Calculated properties

Crystal	Space group	System	Method	Remark	Result	measured
cubic MgTi3C	Pm-3m	on the lattice of MgZr3C	WC	-	D(E) averaged from about 0.2 eV below to about 0.2 eV above EF 0.796 states/eV per atom	-
hcp Sc	P63/mmc	-	BEEF-vdW	-	D(E) averaged from about 0.2 eV below to about 0.2 eV above EF 2.011 states/eV per atom; mean Fermi velocity ⟨vF⟩ 2.255 10⁵ m/s; modulus of rigidity (Hill average) 32.31 GPa; polycrystalline Young's modulus (Hill) 80.87 GPa; Voigt-Reuss-Hill Poisson ratio ν_VRH 0.251; polycrystalline longitudinal sound velocity 5.641 km/s	shear modulus = 29.4 GPa (α, hcp, 300 K), Young's modulus = 74 GPa, Poisson's ratio = 0.279 (polycrystal, 295 K), longitudinal speed of sound = 5.57 km/s (polycrystal, transducer transit time)
cubic Ba4Pd	Pm-3m	on the lattice of Ba4Ni	LDA	-	D(E) averaged from about 0.2 eV below to about 0.2 eV above EF 0.853 states/eV per atom; modulus of rigidity (Hill average) 10.75 GPa; polycrystalline Young's modulus (Hill) 28.92 GPa; C11 48.27 GPa; C12 22.62 GPa; C44 9.55 GPa	-
rhombohedral ScAuTe2	R-3m	-	r2SCAN+SOC	-	D(E) averaged from about 0.2 eV below to about 0.2 eV above EF 0.096 states/eV per atom	-
trigonal Zr3TiC2Ga2	P3m1	on the lattice of Zr3TiC2Sn2	PBEsol	-	D(E) averaged from about 0.2 eV below to about 0.2 eV above EF 0.341 states/eV per atom; modulus of rigidity (Hill average) 82.89 GPa; polycrystalline Young's modulus (Hill) 195.7 GPa; C11 244.6 GPa; C12 49.20 GPa; C13 39.56 GPa	-
orthorhombic PdSn3	Pmmn	-	OFR2	doubtful: the k-mesh, or the interpolation on it, may be too coarse	D(E) averaged from about 0.2 eV below to about 0.2 eV above EF 0.472 states/eV per atom	-
rhombohedral Co2CuAl4	R-3m	-	GAM	doubtful: it relaxed to a cell whose proportions differ from the given one's by over 8%	D(E) averaged from about 0.2 eV below to about 0.2 eV above EF 0.610 states/eV per atom	-
trigonal LaGa2Si2	P-3m1	-	optB88-vdW	-	D(E) averaged from about 0.2 eV below to about 0.2 eV above EF 0.396 states/eV per atom	-
tetragonal SrNbAsO2	P4/mmm	-	LAK	-	D(E) averaged from about 0.2 eV below to about 0.2 eV above EF 0.054 states/eV per atom	-
BaZn2Si	R3m	-	r2SCAN+SOC	-	D(E) averaged from about 0.2 eV below to about 0.2 eV above EF 0.438 states/eV per atom; mean Fermi velocity ⟨vF⟩ 4.004 10⁵ m/s	-
Rb2NaZnF6	Fm-3m	-	r2SCAN	-	D(E) averaged from about 0.2 eV below to about 0.2 eV above EF 0.857 states/eV per atom; modulus of rigidity (Hill average) 24.11 GPa; polycrystalline Young's modulus (Hill) 61.89 GPa; Voigt-Reuss-Hill Poisson ratio ν_VRH 0.283; polycrystalline longitudinal sound velocity 4.377 km/s; transverse sound velocity vt of the polycrystalline aggregate 2.406 km/s	-
MgSr	Pm-3m	-	HSE12+SOC	-	D(E) averaged from about 0.2 eV below to about 0.2 eV above EF 0.667 states/eV per atom; mean Fermi velocity ⟨vF⟩ 6.717 10⁵ m/s; modulus of rigidity (Hill average) 11.24 GPa; polycrystalline Young's modulus (Hill) 28.31 GPa; C11 26.23 GPa; C12 16.32 GPa	-
Sn4N5	C2/m	-	PBEsol	-	D(E) averaged from about 0.2 eV below to about 0.2 eV above EF 0.192 states/eV per atom	-
MnP-type NiSi	Pnma	+1.8% shear strain between [001] and [100]	WC	-	D(E) averaged from about 0.2 eV below to about 0.2 eV above EF 0.278 states/eV per atom	-
orthorhombic MoPt3	Pmmm	-	HSE06	-	D(E) averaged from about 0.2 eV below to about 0.2 eV above EF 0.537 states/eV per atom; mean Fermi velocity ⟨vF⟩ 6.843 10⁵ m/s; modulus of rigidity (Hill average) 137.7 GPa; polycrystalline Young's modulus (Hill) 357.7 GPa; energy per atom referenced to the Pmmn structure 27.59 meV per atom; Voigt-Reuss-Hill Poisson ratio ν_VRH 0.299	-
rhombohedral TaS2	R-3m	-	LDA	-	D(E) averaged from about 0.2 eV below to about 0.2 eV above EF 0.475 states/eV per atom; mean Fermi velocity ⟨vF⟩ 5.460 10⁵ m/s	-
tetragonal AuCuIn2O2Se2	P-4m2	on the lattice of AuCuBi2O2Se2	WC	-	D(E) averaged from about 0.2 eV below to about 0.2 eV above EF 0.353 states/eV per atom	-
RhPt2Cu4Ni	I4/mmm	-1.5% biaxial strain in the (001) plane	r2SCAN+SOC	-	D(E) averaged from about 0.2 eV below to about 0.2 eV above EF 1.166 states/eV per atom; total energy per atom referenced to zero strain 3.438 meV per atom; mean biaxial stress (tension positive) -2.861 GPa	-
tetragonal LuMn2Sn2	I4/mmm	on the lattice of LuMn2Ge2	r2SCAN	-	D(E) averaged from about 0.2 eV below to about 0.2 eV above EF 0.744 states/eV per atom; spin polarization ratio near the Fermi energy -11.58 %; largest on-site spin moment 3.186 Bohr magnetons	-
tetragonal Zr5Ni2Au	P-4m2	-	PBEsol	-	D(E) averaged from about 0.2 eV below to about 0.2 eV above EF 0.836 states/eV per atom	-
tetragonal Eu4GeSTe4	I4mm	-	PBEsol	-	D(E) averaged from about 0.2 eV below to about 0.2 eV above EF 1.366 states/eV per atom; spin polarization ratio near the Fermi energy 92.90 %; largest on-site spin moment 6.840 Bohr magnetons	-
rhombohedral Sb3Se4	R-3m	-1.2% uniaxial strain along [11-20]	r2SCAN+D3(BJ)	-	D(E) averaged from about 0.2 eV below to about 0.2 eV above EF 0.377 states/eV per atom; total energy per atom referenced to zero strain -0.579 meV per atom; σ (uniaxial, tension positive) 0.693 GPa	-
tetragonal Ti3Pd5	P4/mmm	-1.2% uniaxial strain along [100]	PBEsol	-	D(E) averaged from about 0.2 eV below to about 0.2 eV above EF 0.680 states/eV per atom; total energy per atom referenced to zero strain 0.366 meV per atom; σ (uniaxial, tension positive) -0.515 GPa	-
NbC	Fm-3m	on the lattice of HfC	LDA	-	D(E) averaged from about 0.2 eV below to about 0.2 eV above EF 0.401 states/eV per atom; mean Fermi velocity ⟨vF⟩ 7.518 10⁵ m/s; modulus of rigidity (Hill average) 172.2 GPa; polycrystalline Young's modulus (Hill) 413.1 GPa; C11 496.1 GPa; C12 95.57 GPa	unstrained NbC (Fm-3m): shear modulus = 182 GPa, Young's modulus = 429 GPa (polycrystal, 300 K, nanoindentation); unstrained NbC (rock salt, Fm-3m): C11 = 620 GPa (single crystal), C12 = 200 GPa (single crystal)